Computed values

hexagonal WAl5 [P6_322, No. 182] by GGA-PBEsol → N(E) within ~0.4 eV of E_F 0.186 states/eV per atom, Voigt–Reuss–Hill shear modulus 103.4 GPa, modulus of elasticity (Hill average) 246.5 GPa, elastic constant C11 255.3 GPa, elastic constant C12 70.51 GPa, elastic constant C13 63.31 GPa
tetragonal MgPbS2 [P4/mmm, No. 123] by GGA-PBE → N(E) within ~0.4 eV of E_F 0.034 states/eV per atom
In3W [Fm-3m] by rSCAN → N(E) within ~0.4 eV of E_F 0.992 states/eV per atom
body-centered cubic Sr by DFT-LDA → N(E) within ~0.4 eV of E_F 1.170 states/eV per atom
A15 Nb3Pb by GGA-PBEsol (remark: doubtful) → N(E) within ~0.4 eV of E_F 1.030 states/eV per atom
cubic CaCd3O4 [Pm-3m, No. 221] by PBE+D3 (remark: doubtful) → N(E) within ~0.4 eV of E_F 0.026 states/eV per atom
AlB2-type ScB2 by GGA-PBEsol → N(E) within ~0.4 eV of E_F 0.289 states/eV per atom, Voigt–Reuss–Hill shear modulus 202.0 GPa, modulus of elasticity (Hill average) 453.6 GPa, elastic constant C11 510.8 GPa, elastic constant C12 51.39 GPa, elastic constant C13 77.82 GPa [measured: Young's modulus = 480 GPa (experiment quoted from Levchenko et al.)]
hexagonal Mg5Cd [P-62m, No. 189] by LAK → N(E) within ~0.4 eV of E_F 0.294 states/eV per atom
cubic CoSe2 [Pa-3, No. 205], on the lattice of RuSe2 by GGA-PBEsol → N(E) within ~0.4 eV of E_F 0.563 states/eV per atom, spin polarization near the Fermi level 19.05 %, highest spin magnetic moment among all atomic sites 0.822 Bohr magnetons
body-centered cubic Nb by GGA-PBE → N(E) within ~0.4 eV of E_F 1.392 states/eV per atom
face-centered cubic Ir by r²SCAN → N(E) within ~0.4 eV of E_F 0.914 states/eV per atom
OsSi [Pm-3m] by r²SCAN → N(E) within ~0.4 eV of E_F 0.132 states/eV per atom